{"formula": "Li₈HfO₆ (lithium hafnium oxide)", "sg": "R3̄", "xc": "GGA-PBEsol", "lattice parameter a [angstrom]": 5.441, "lattice parameter c [angstrom]": 15.33, "density ρ [g/cc]": 4.181, "avg. NN distance rNN [angstrom]": 1.926, "d_min(Li–first shell) [angstrom]": 1.878, "distance from lithium to the furthest atom in its first coordination sphere [angstrom]": 2.611}
{"formula": "Ba₃Si₄ (barium silicide)", "sg": "P4₂/mnm", "case": "(110) plane strained biaxially by +0.75%", "xc": "GGA-PBEsol", "lattice parameter a [angstrom]": 8.407, "lattice parameter c [angstrom]": 11.89, "density ρ [g/cc]": 4.144, "avg. NN distance rNN [angstrom]": 2.817, "d_min(Si–first shell) [angstrom]": 2.418, "distance from silicon to the furthest atom in its first coordination sphere [angstrom]": 2.439, "expt.": "unstrained Ba3Si4 (P42/mnm): a = 8.523, c = 11.832 Å"}
{"formula": "rhombohedral FeF3", "sg": "R-3c", "case": "+3% biaxial strain in the (0001) plane", "xc": "GGA-PBE", "remark": "doubtful", "lattice parameter a [angstrom]": 5.581, "lattice parameter c [angstrom]": 13.23, "d_min(Fe–first shell) [angstrom]": 1.952, "distance from iron to the furthest atom in its first coordination sphere [angstrom]": 1.952, "lattice strain perpendicular to the (0001) planes [%]": -1.812, "expt.": "unstrained FeF3 (R-3c): a = 5.194, c = 13.335 Å (diffraction)"}
{"formula": "Sr₂HfTiO₆ (strontium hafnium titanium oxide)", "sg": "P4/mmm", "case": "(001) plane strained biaxially by +2%", "xc": "GGA-PBEsol", "lattice parameter a [angstrom]": 5.753, "lattice parameter c [angstrom]": 3.982, "density ρ [g/cc]": 6.270, "avg. NN distance rNN [angstrom]": 2.158, "d_min(O–first shell) [angstrom]": 1.983, "distance from oxygen to the furthest atom in its first coordination sphere [angstrom]": 2.085}
{"formula": "IrPtNi2Si4", "sg": "Pm", "case": "+1.2% biaxial strain in the (100) plane", "xc": "GGA-PBEsol", "lattice parameter a [angstrom]": 5.190, "b-axis length [angstrom]": 3.490, "lattice parameter c [angstrom]": 5.952, "density ρ [g/cc]": 9.503, "avg. NN distance rNN [angstrom]": 2.345, "d_min(Ni–first shell) [angstrom]": 2.287}
{"formula": "N₂SiZn", "sg": "P3m1", "case": "pressurized to 1.5 GPa", "xc": "GGA-PBE", "lattice parameter a [angstrom]": 3.067, "lattice parameter c [angstrom]": 5.252, "density ρ [g/cc]": 4.716, "avg. NN distance rNN [angstrom]": 1.791, "d_min(Zn–first shell) [angstrom]": 1.952, "distance from zinc to the furthest atom in its first coordination sphere [angstrom]": 2.106}
{"formula": "W3MoB8", "sg": "P3m1", "xc": "GGA-PBE", "lattice parameter a [angstrom]": 3.019, "lattice parameter c [angstrom]": 14.05, "density ρ [g/cc]": 10.99, "avg. NN distance rNN [angstrom]": 1.941, "d_min(W–first shell) [angstrom]": 2.216, "distance from tungsten to the furthest atom in its first coordination sphere [angstrom]": 2.378}
{"formula": "Th-Co compound Th₂Co₁₇", "sg": "R3̄m", "xc": "GGA-PBEsol", "lattice parameter a [angstrom]": 8.243, "lattice parameter c [angstrom]": 11.98, "density ρ [g/cc]": 10.36, "avg. NN distance rNN [angstrom]": 2.412, "d_min(Co–first shell) [angstrom]": 2.329, "distance from cobalt to the furthest atom in its first coordination sphere [angstrom]": 2.955}
{"formula": "rock-salt SrTe", "case": "(111) plane strained biaxially by -1.2%", "xc": "GGA-PBEsol", "lattice parameter a [angstrom]": 6.579, "density ρ [g/cc]": 5.022, "avg. NN distance rNN [angstrom]": 3.289, "d_min(Te–first shell) [angstrom]": 3.289, "distance from tellurium to the furthest atom in its first coordination sphere [angstrom]": 3.289, "lattice strain perpendicular to the (111) planes [%]": 1.111, "expt.": "unstrained SrTe (rock salt, Fm-3m): a = 6.65 Å; unstrained SrTe (rock-salt, Fm-3m): density 4.83 g/cm³"}
{"formula": "CdNi2GeO5", "sg": "P4/nmm", "xc": "PBE+U", "lattice parameter a [angstrom]": 6.663, "lattice parameter c [angstrom]": 4.905}
{"formula": "InGa₃N₄ (indium gallium nitride)", "sg": "Cm", "case": "(100) plane strained biaxially by +1%", "xc": "GGA-PBE", "lattice parameter a [angstrom]": 12.18, "b-axis length [angstrom]": 3.337, "lattice parameter c [angstrom]": 5.801, "density ρ [g/cc]": 6.072, "avg. NN distance rNN [angstrom]": 1.997, "d_min(Ga–first shell) [angstrom]": 1.949}
{"formula": "ZrSi2N4", "sg": "Pm", "case": "-2.4% uniaxial strain along [010]", "xc": "GGA-PBE", "lattice parameter a [angstrom]": 7.887, "b-axis length [angstrom]": 3.013, "lattice parameter c [angstrom]": 7.889, "density ρ [g/cc]": 3.940, "avg. NN distance rNN [angstrom]": 1.798, "d_min(Zr–first shell) [angstrom]": 1.948}
{"formula": "LuYAl2O6", "sg": "R32", "case": "at 6 GPa", "xc": "r²SCAN", "lattice parameter a [angstrom]": 5.203, "lattice parameter c [angstrom]": 12.45, "density ρ [g/cc]": 7.065, "avg. NN distance rNN [angstrom]": 1.935, "d_min(Al–first shell) [angstrom]": 1.864, "distance from aluminum to the furthest atom in its first coordination sphere [angstrom]": 1.871}
{"formula": "InGa₂P₃ (indium gallium phosphide)", "sg": "Imm2", "xc": "GGA-PBEsol", "lattice parameter a [angstrom]": 3.937, "b-axis length [angstrom]": 11.83, "lattice parameter c [angstrom]": 5.595, "density ρ [g/cc]": 4.425, "avg. NN distance rNN [angstrom]": 2.381, "d_min(Ga–first shell) [angstrom]": 2.353}
{"formula": "Sr-Pb compound SrPb₃", "sg": "Pm3̄m", "xc": "GGA-PBE", "lattice parameter a [angstrom]": 5.047, "density ρ [g/cc]": 9.161, "avg. NN distance rNN [angstrom]": 3.569}
{"formula": "Pb₂FeTaO₆ (lead iron tantalum oxide)", "sg": "P4/mmm", "xc": "GGA-PBEsol", "remark": "not the ground state", "lattice parameter a [angstrom]": 3.952, "lattice parameter c [angstrom]": 8.053, "density ρ [g/cc]": 9.865, "avg. NN distance rNN [angstrom]": 2.109}